Within r2SCAN, Ag6BiF12 [P-1] is found to have a magnetic moment of 0.00 μ_B/atom. ScZr2Si2 [P4/mbm] was studied in r2SCAN, where its magnetic moment equals 0.16 μ_B/atom. CrNiP [Pnma] was studied in r2SCAN, where its magnetic moment equals 1.00 μ_B/atom. In experiments on it, the net moment is 0.272 μB/atom (with 9.7% by weight of a second CrNiP phase, at 4.2 K, from an Arrott plot of magnetisation, on a polycrystal). Within r2SCAN+U+rVV10, Cl6Fe2Hg [P21/c] is found to have a magnetic moment of 0.11 μ_B/atom. Within r2SCAN+rVV10, S6SbTi2 [C2/m] is found to have a magnetic moment of 0.00 μ_B/atom. GaO5PbPu [C2/c] was studied in r2SCAN, where its magnetic moment equals 0.38 μ_B/atom. Within r2SCAN, monoclinic FeGeU is found to have a magnetic moment of 0.00 μ_B/atom. Mn2Na3NpS6 [C2/m] was studied in r2SCAN, where its magnetic moment equals 1.00 μ_B/atom. Li4Fe3V3Sb2O16 [P1] was studied in r2SCAN+U, where its magnetic moment equals 0.32 μ_B/atom. F6LiNaRu [C2/c] was studied in r2SCAN, where its magnetic moment equals 0.22 μ_B/atom. Within r2SCAN, CeO20Pa9 [P-1] is found to have a magnetic moment of 0.23 μ_B/atom. Ta5Fe4P4 [I4/m] was studied in r2SCAN, where its magnetic moment equals 0.00 μ_B/atom.